Calculated properties

formula & symmetry & case & functional & remark & result & lab value \\
\hline
AlGa$_{10}$InSe$_2$Te$_{10}$ & - & two-dimensional crystal & DFT-PBE & - & enthalpy of mixing from the two-dimensional end members InGa$_5$Te$_5$Se and AlGa$_5$Te$_5$Se of the same structure type 0.009 meV atom⁻¹ & - \\
B$_2$Ir$_2$Zn & I4/mmm, No. 139 & - & DFT-PBE & - & formation energy -0.30 eV per atom & - \\
BN & P-6m2, No. 187 & two-dimensional crystal, 1 layer & PW91 & - & conduction band minimum below the vacuum level 1.26 eV & BN (cubic, F-43m): electron affinity -0.3 eV \\
Hf$_3$SSe$_4$Te & - & two-dimensional crystal & PBE0@PBE & - & theoretical bandgap 1.89 eV & - \\
Bi$_2$Sb$_2$Se$_3$Te$_3$ & Cm, No. 8 & - & PBE0@PBE & - & theoretical bandgap 1.30 eV & - \\
(010) Ni$_2$Pd$_4$Si$_3$ surface & Amm2, No. 38 & 15.9 Å film & DFT-PBE & - & electron work function 4.57 eV & - \\
(010) ordered AlAs$_{0.75}$Sb$_{0.25}$ surface & Cm, No. 8 & 4.1 Å film & HSE06@PBE & - & conduction band minimum below the vacuum level 3.41 eV & - \\
SnGeSi4 & Imm2 & neutral Si vacancy (next to 2 Si and 2 Sn), 30-atom cell & DFT-r2SCAN & - & theoretical gap between the highest occupied and lowest unoccupied levels 0.000 eV & - \\
(001) BCo surface & Pnma, No. 62 & 5.8 Å film & RPBE & - & electron work function 4.68 eV & - \\
Al$_4$CuPt & I422, No. 97 & - & DFT (LDA) & - & DOS near E$_F$ (about ±0.4 eV) 0.356 states/eV per atom & - \\
NbS$_8$Sn$_3$ & - & two-dimensional crystal & DFT-PBEsol & - & average nearest-neighbour interatomic distance 2.515 Å; vertical distance between the top and bottom atoms 2.959 Å; a 7.276 Å; mean separation ⟨d⟩ between tin and its 6 closest neighbors 2.580 Å; mean separation ⟨d⟩ between niobium and its 6 closest neighbors 2.477 Å & - \\
Al$_2$GaIn$_2$N$_8$Y$_3$ & Cm, No. 8 & neutral Ga$_{i}$, 32-atom cell, from the pure elements & DFT-r2SCAN & - & formation enthalpy 5.24 eV & - \\
L12 Fe$_3$Ni & - & - & DFT-PBE & - & calculated density 8.099 g/cc; average nearest-neighbour interatomic distance 2.541 Å; a 3.593 Å; mean separation ⟨d⟩ between nickel and its 12 closest neighbors 2.541 Å; mean separation ⟨d⟩ between iron and its 12 closest neighbors 2.541 Å & - \\
beta-Co & - & - & DFT-PBEsol & - & a 3.462 Å; calculated density 9.431 g/cc; average nearest-neighbour interatomic distance 2.448 Å; smallest interatomic separation 2.448 Å & a = 3.561 Å (cubic), density 8.8 g/cm³ (fcc, 298 K) \\
1T-HfS2 & P-3m1 & sheet, 3 layers & PBE+D3(BJ) & - & average nearest-neighbour interatomic distance 2.537 Å; vertical distance between the top and bottom atoms 14.46 Å; mean layer spacing 5.772 Å & - \\
rutile-type O$_2$Ru & - & neutral O$_{i}$, 24-atom cell, Ru-rich & vdW-DF-cx & doubtful: it includes the strain energy of another functional's geometry & formation enthalpy 4.22 eV & - \\
Pb3S2Se & P-3m1 & (11-20) surface, 6.3 Å film & BLYP & doubtful: it includes the strain energy of another functional's geometry & surface energy γ 0.35 J/m2 & - \\
InO$_3$Y & R32, No. 155 & P$_{O}$ (site 1 of 2), 1 in 18 & HSE06@PBE & doubtful & theoretical widest band gap in the vicinity of the Fermi level 1.043 eV & undoped InO3Y (P63cm): band gap 3.8 eV (powder, diffuse reflectance edge) \\
spinel CdCr2O4 & Fd-3m & - & vdW-DF & - & theoretical widest band gap in the vicinity of the Fermi level 1.332 eV; theoretical gap between the highest occupied and lowest unoccupied levels 1.332 eV & - \\
Mn & Fm-3m, No. 225 & Mo$_{Mn}$, 12.5% Mo & DFT-r2SCAN & doubtful: the cells may be in different spin or electronic states, so their differences needn't come from the stated change & DOS near E$_F$ (about ±0.4 eV) 0.906 states/eV per atom; spin polarisation in the vicinity of the Fermi level -27.73 %; total magnetization of the cell 21.03 Bohr magnetons; maximum atom-resolved spin moment 3.395 Bohr magnetons & - \\
AlN$_3$ScY & P3m1, No. 156 & - & DFT-PBE & - & a 3.209 Å; cell parameter along the c axis 7.772 Å & - \\
Na6LiAgS4 & P-1 & - & HSE06@PBE & - & theoretical widest band gap in the vicinity of the Fermi level 3.446 eV; theoretical gap between the highest occupied and lowest unoccupied levels 3.446 eV & - \\
(11-20) AuCuSn$_2$ surface & P-3m1, No. 164 & 4.3 Å film & DFT-PBE & - & surface energy γ 0.61 J/m2 & - \\
Al$_3$Cu$_2$ & R-3m, No. 166 & - & DFT-r2SCAN & - & DOS near E$_F$ (about ±0.2 eV) 0.299 states/eV per atom & - \\
CSi$_5$ & P-6m2, No. 187 & neutral V$_{Si}$ (site 4 of 5), 36-atom cell, Si-rich & DFT-r2SCAN & - & formation enthalpy 2.19 eV & - \\
AlAu & P2$_1$/m, No. 11 & - & PBE+D3(BJ) & - & DOS near E$_F$ (about ±0.2 eV) 0.234 states/eV per atom & - \\
(110) CrMgO$_4$ surface & I4$_1$/amd, No. 141 & 9.4 Å film & MACE-MPA-0 (machine-learned potential) & - & surface energy γ 0.54 J/m2 & - \\
ClINiO$_8$ & R3, No. 146 & two-dimensional crystal, 2 layers & DFT (LDA) & - & total magnetic moment per atom 0.18 μB/atom & - \\
(10-10) Be$_2$GaTi$_3$ surface & P-3m1, No. 164 & 7.3 Å film & DFT-r2SCAN & - & DOS near E$_F$ (about ±0.2 eV) 1.177 states/eV per atom & - \\
Pt5InSi & P4/mmm & C substituting for Si, 1 in 4 & DFT (LDA) & doubtful & DOS near E$_F$ (about ±0.4 eV) 0.402 states/eV per atom & - \\
Bi3SbSeTe5 & Cm & sheet, 2 layers & DFT-HSE06 & - & theoretical bandgap 0.78 eV & - \\
I$_6$TiV & P-31m, No. 162 & - & PBE+D3(BJ) & - & a 6.968 Å; cell parameter along the c axis 6.473 Å & - \\